Computed values

formula & symmetry & case & functional & remark & result & measured \\
\hline
ordered Sn$_{2.5}$Si$_{0.5}$C$_2$ & Cm & - & DFT-PBEsol & - & DOS near E$_F$ (about ±0.2 eV) 0.342 states/eV per atom & - \\
Pt-Cu-Al compound Pt$_5$CuAl$_4$ & P4/mmm & - & DFT-PBEsol & - & DOS near E$_F$ (about ±0.2 eV) 0.250 states/eV per atom & - \\
bcc Ag & - & P = 5 GPa & r²SCAN-L & - & DOS near E$_F$ (about ±0.2 eV) 0.277 states/eV per atom; average v$_F$ 13.98 10⁵ m/s & - \\
V-Mo compound V$_5$Mo$_2$ & I4/mmm & - & optB88-vdW & - & DOS near E$_F$ (about ±0.2 eV) 1.251 states/eV per atom & - \\
CeRhNiSnSb & P4/nmm & - & DFT (r2SCAN) & doubtful: the cell isn't fully relaxed & DOS near E$_F$ (about ±0.2 eV) 0.690 states/eV per atom; DOS spin polarization near E$_F$ 28.12 %; largest local spin magnetic moment μ$_{spin}$ 0.928 Bohr magnetons & - \\
yttrium nickel indium germanide Y$_2$Ni$_3$InGe$_4$ & P-4m2 & - & BEEF-vdW & doubtful & DOS near E$_F$ (about ±0.2 eV) 0.344 states/eV per atom & - \\
Hf2NbS3Te3 & P3m1 & -3% biaxial strain in the (0001) plane, other dimensions held & rev-vdW-DF2 & - & DOS near E$_F$ (about ±0.2 eV) 0.543 states/eV per atom; average of the two in-plane principal stresses (tension taken as positive) -4.121 GPa & - \\
Ta3WSi3 & R3m & - & DFT (r2SCAN) & - & DOS near E$_F$ (about ±0.2 eV) 0.500 states/eV per atom & - \\
Ir-Ni compound Ir$_8$Ni & I4/mmm & [100] axis strained uniaxially by -1.5% & DFT-PBEsol & - & DOS near E$_F$ (about ±0.2 eV) 1.049 states/eV per atom; E(ε) − E(0) 5.579 meV/atom; uniaxial normal stress (compression negative) -8.929 GPa & - \\
Cr-Mn compound CrMn$_3$ & Pm-3m & - & r²SCAN+SOC & - & DOS near E$_F$ (about ±0.2 eV) 1.163 states/eV per atom & - \\
Co-Cu compound Co$_5$Cu & P2/m & under biaxial strain of +3% in the (010) plane & DFT-PBEsol & - & DOS near E$_F$ (about ±0.2 eV) 1.073 states/eV per atom; DOS spin polarization near E$_F$ -70.75 %; largest local spin magnetic moment μ$_{spin}$ 1.655 Bohr magnetons; average of the two in-plane principal stresses (tension taken as positive) 11.24 GPa & - \\
Co-Ag-Al compound Co$_4$Ag$_3$Al & Cm & - & TM & - & DOS near E$_F$ (about ±0.2 eV) 0.755 states/eV per atom; DOS spin polarization near E$_F$ -57.29 %; largest local spin magnetic moment μ$_{spin}$ 1.759 Bohr magnetons & - \\
Ir-Co-Pd-Ga compound IrCo$_2$PdGa$_4$ & R-3m & - & hybrid DFT (HSE06) & - & DOS near E$_F$ (about ±0.2 eV) 0.285 states/eV per atom; DOS spin polarization near E$_F$ 1.95 %; largest local spin magnetic moment μ$_{spin}$ 1.708 Bohr magnetons & - \\
D022-type Ni$_3$Al & - & - & BEEF-vdW & - & DOS near E$_F$ (about ±0.2 eV) 1.303 states/eV per atom; average v$_F$ 1.795 10⁵ m/s; Hill-averaged shear modulus G$_H$ 65.78 GPa; Young's modulus (Voigt–Reuss–Hill average) 175.1 GPa; relative energy E$_{rel}$ (reference: Pm-3m structure) 25.32 meV/atom; Hill-averaged Poisson ratio 0.331 & Ni3Al (cubic L12, Pm-3m): Young's modulus = 203.1 GPa (ceramic, 300 K); Ni3Al (γ', Pm-3m): shear modulus = 77 GPa (polycrystalline average), Poisson's ratio = 0.308 (polycrystalline average) \\
Tm-Mg compound TmMg$_3$ & Pm-3m & - & DFT (LDA) & - & DOS near E$_F$ (about ±0.2 eV) 4.903 states/eV per atom; average v$_F$ 0.870 10⁵ m/s; DOS spin polarization near E$_F$ -84.71 %; largest local spin magnetic moment μ$_{spin}$ 1.244 Bohr magnetons & - \\
calcium iron nitride Ca$_2$Fe$_2$N$_3$ & C2/m & [010] axis strained uniaxially by -1.6% & DFT (r2SCAN) & - & DOS near E$_F$ (about ±0.2 eV) 0.648 states/eV per atom; E(ε) − E(0) 1.388 meV/atom; uniaxial normal stress (compression negative) -2.212 GPa & - \\
La-Cd compound La$_3$Cd$_4$ & Immm & lattice fixed to that of La$_3$Ga$_4$ & DFT (r2SCAN) & - & DOS near E$_F$ (about ±0.2 eV) 1.343 states/eV per atom & - \\
Ti2Ta2Nb2C3 & C2/m & +1.5% uniaxial strain along [100], other dimensions held & DFT-PBEsol & - & DOS near E$_F$ (about ±0.2 eV) 0.516 states/eV per atom; E(ε) − E(0) 2.735 meV/atom; uniaxial normal stress (compression negative) 4.814 GPa & - \\
manganese ruthenium bromide MnRuBr$_6$ & C2/m & lattice fixed to that of CuRuBr$_6$ & DFT (LDA) & - & DOS near E$_F$ (about ±0.2 eV) 0.881 states/eV per atom; DOS spin polarization near E$_F$ -10.27 %; largest local spin magnetic moment μ$_{spin}$ 4.215 Bohr magnetons & - \\
MoW2Se3Te3 & P3m1 & at 4 GPa & rev-vdW-DF2 & - & DOS near E$_F$ (about ±0.2 eV) 0.363 states/eV per atom & - \\
HfSnSe$_2$Te$_2$ & P3m1 & P = 1.5 GPa & DFT (r2SCAN) & - & DOS near E$_F$ (about ±0.2 eV) 0.148 states/eV per atom & - \\
calcium lanthanum gallium germanide CaLaGaGe & Amm2 & lattice fixed to that of CaLaGaSi & r²SCAN+SOC & - & DOS near E$_F$ (about ±0.2 eV) 0.397 states/eV per atom; average v$_F$ 3.458 10⁵ m/s & - \\
Au2GeO3 & Imm2 & - & DFT (r2SCAN) & - & DOS near E$_F$ (about ±0.2 eV) 0.077 states/eV per atom & - \\
titanium vanadium carbide Ti$_3$VC$_4$ & Cmmm & - & DFT-PBEsol & - & DOS near E$_F$ (about ±0.2 eV) 0.319 states/eV per atom & - \\